Calculated properties

Compound  Symmetry  System  measured  Theory  Remark  Atomic volume [A^3/atom]
WMoRu6  P-6m2  +1% biaxial strain in the (0001) plane  -  PET-OMat-S (machine-learned potential)  -  14.5
Zr3Ge3N8  Imm2  -  -  PBE  -  12.5
gallium indium nitride GaIn3N4  P-43m  -  -  r2SCAN  -  14.5
niobium nickel aluminum silicide Nb8Ni2AlSi  P422  -  -  PET-OMat-S (machine-learned potential)  -  16.5
spinel Sn3N4  Fd-3m  -  -  PBE+D3(BJ)  -  13.8
Zn2SSe  P3m1  uniaxially strained by +3% along [11-20]  -  Stillinger-Weber (force field)  -  21.6
rock-salt CrN  Fm-3m  -  volume 8.92 Å³/atom (diffraction)  PET-OMat-S (machine-learned potential)  not the ground state  8.8
Ga3Te2S  I4/mmm  at 3 GPa  -  r2SCAN  -  22.2
lanthanum yttrium aluminum oxide LaYAl2O6  P4/mmm  under biaxial strain of -1.5% in the (001) plane  -  PBE  -  10.5
pyrolusite (MnO2)  -  -  volume 9.30 Å³/atom (diffraction)  PBEsol  -  9.0
HfZrSe4  P-3m1  -  -  PBE+D3(BJ)  -  24.3
Ge-I  -  at 1.5 GPa  Ge (Fd-3m) at ambient pressure: volume 22.63 Å³/atom (298 K, diffraction)  PBEsol  -  22.7
Al3As2Sb  Imm2  -1% uniaxial strain along [010]  -  MACE-MPA-0 (machine-learned potential)  -  25.1
Al4TeSeS2  P3m1  P3m1-ordered, unlike-pair fraction 0%  -  PET-OMAD-S+D3(BJ) (machine-learned potential)  -  23.1
NbSeTe  P3m1  -  -  PBE+D3(BJ)  -  23.2
Ta3Ti2C5  C2/m  -0.75% uniaxial strain along [010]  -  PBEsol  -  10.5
silver aluminum sulfide AgAl5S8  F-43m  -  -  PBE+D3(BJ)  -  18.2
intermetallic SrZrFe4  F-43m  at 16 GPa  -  PBE  -  14.1
BaAlGe  P-6m2  +1.5% biaxial strain in the (0001) plane  -  PBE+D3(BJ)  -  28.3
La2NiZnS6  R-3  at 4 GPa  -  PBE  -  19.1
L12 TiZn3  -  -  volume 15.20 Å³/atom (diffraction)  PBE  -  15.1
phenacite-type Ge3N4  -  -  -  PBEsol  -  12.6
C3Si3N8  R-3m  -  -  PBEsol  -  6.8
intermetallic Fe2Co3Ni  P3m1  under biaxial strain of +3% in the (11-20) plane  -  MACE-MPA-0 (machine-learned potential)  -  11.8
SiGe  P3m1  under biaxial strain of +2% in the (0001) plane  -  PBEsol  -  22.1
intermetallic AlMoPt2  Pmm2  -  -  MACE-MPA-0 (machine-learned potential)  -  15.0
Ge3Si3N8  P-6  under biaxial strain of +1% in the (0001) plane  -  PET-OMat-S+D3(BJ) (machine-learned potential)  -  11.6
HfNbO4  R-3m  -  -  RPBE+U  -  11.0
In3Sn  Cmmm  -1.5% biaxial strain in the (010) plane  -  LDA  -  24.7
GaAlAsSb  P3m1  -2% biaxial strain in the (0001) plane  -  PBEsol  -  24.9
LiAgF2  I-42d  -  -  PBEsol  -  12.4
Pb5SiC2  P3m1  under biaxial strain of -0.75% in the (0001) plane  -  PBEsol  -  22.4